Calculations on P2Te2O9 (Cc, monoclinic) with r2SCAN yield a density of 4.48 g cm⁻³, a formation energy ΔEcp relative to the most competing phases of -23 meV atom⁻¹ and a cohesive energy (E_coh) of 4.58 eV atom⁻¹.

With HSE06, we obtain for LuGaO3 (P63/mmc, hexagonal) a calculated direct gap Eg^dir of 4.56 eV.

With r²SCAN+rVV10, we obtain for K2YBiSe4 (P2/m, monoclinic) an energy cost of selenium loss to the elemental solid of 1.08 eV per Se atom and a first-stage gravimetric selenium release capacity of 11.4 %.

Calculations on MgHgF3 (R-3m, rhombohedral) with r²SCANh yield a formation energy of -2.71 eV atom⁻¹.

Experimentally, NaSr3IrO6 (R-3c) has a volume of 14.08 Å³/atom (diffraction). Calculations on NaSr3IrO6 (R-3c, rhombohedral) with r2SCAN yield an average volume per atom of 14.1 Å³ per atom.

Calculations on RhAsP (P21/c) with HSE06 yield a calculated direct gap Eg^dir of 1.00 eV.

With r²SCAN+U, we obtain for Ba3Fe2TeO9 (P63/mmc) a density of 6.45 g cm⁻³ and a formation energy ΔEcp relative to the most competing phases of 41 meV atom⁻¹.

Calculations on Ca3LaSbTe3 (P42/mcm, tetragonal) with r2SCAN yield a density of 4.74 g cm⁻³, a formation energy ΔEcp relative to the most competing phases of 20 meV atom⁻¹ and a cohesive energy (E_coh) of 4.25 eV atom⁻¹.

With r²SCAN+rVV10, we obtain for CsCrBr2Cl (C2221) a largest atom-resolved magnetic moment of 3.46 Bohr magnetons, a volume magnetization μ0M of 0.00 T and an energy by which FM order is favored over the best competing order of -13 meV per magnetic atom.

Calculations on TiVC2 (R-3m, rhombohedral) with r2SCAN yield a density of 5.39 g cm⁻³, a cohesive energy (E_coh) of 6.91 eV atom⁻¹ and a D(EF) of 0.40 per eV per atom.

Calculations on KMn4O8 (C2/m, monoclinic) with r²SCAN+U yield a calculated direct gap Eg^dir of 1.12 eV.

Calculations on Cs2ZnCo2Te4 (P42/nnm, tetragonal) with a study of an altermagnet's splitting in HSE06 (with r²SCAN+rVV10's k-mesh correction) (remark: from a coarse k-mesh) yield a mean AM spin splitting at the HSE06 level of 0.099 eV.

In the lab, EuAuSb (P63/mmc) shows a saturation moment per atom of 2.273 μB (single crystal, in a saturating field, in the basal plane, Isothermal magnetization at 2 K). Calculations on EuAuSb (P63/mmc) with r2SCAN yield a net spin moment of 2.33 μB per atom.

With r²SCAN+rVV10, we obtain for LiVF3 (Fddd, orthorhombic) a density of 3.36 g cm⁻³, a formation energy ΔEcp relative to the most competing phases of 42 meV atom⁻¹ and a cohesive energy (E_coh) of 4.92 eV atom⁻¹.

With r²SCAN+U, we obtain for cobalt metavanadate (C2/c, monoclinic) a calculated direct gap Eg^dir of 2.29 eV.

With r²SCAN+rVV10, we obtain for Ba3Cd2Sb2Te2 (P-3m1, trigonal) an average volume per atom of 37.1 Å³ per atom.

Calculations on Cd3Te2Cl2 (I213) with r²SCAN+D4 yield a formation energy of -0.84 eV atom⁻¹.

Experiment gives Rb2PtS2 (Immm) a volume of 26.33 Å³/atom (diffraction). With r²SCAN+rVV10, we obtain for Rb2PtS2 (Immm, orthorhombic) an average volume per atom of 25.8 Å³ per atom.

With r²SCAN+rVV10, we obtain for AlPuO2(OH)4·2H2O (C2, monoclinic) (remark: the magnetic order is undecided) a largest atom-resolved magnetic moment of 2.54 Bohr magnetons and a volume magnetization μ0M of 0.25 T.

With r2SCAN, we obtain for YMnPO (R-3m, rhombohedral) a calculated direct gap Eg^dir of 0.94 eV.

With r²SCAN0, we obtain for LuGaF6 (Fm-3m) an average volume per atom of 15.9 Å³ per atom.

With r2SCAN, we obtain for Gd4Ag15ZnIn4 (R3m) (remark: the magnetic order is undecided) a largest atom-resolved magnetic moment of 7.13 Bohr magnetons, a volume magnetization μ0M of 0.70 T, a Fermi-level spin polarization magnitude of 84 % and an energy by which FM order is favored over the best competing order of 2 meV per magnetic atom.

Calculations on KAuSb (Cmcm, orthorhombic) with PBEsol yield a density of 6.33 g cm⁻³ and a D(EF) of 0.03 per eV per atom.

Calculations on CuHgO2 (P21/c, monoclinic) with r2SCAN yield a density of 9.41 g cm⁻³, a formation energy ΔEcp relative to the most competing phases of 42 meV atom⁻¹ and a cohesive energy (E_coh) of 3.05 eV atom⁻¹.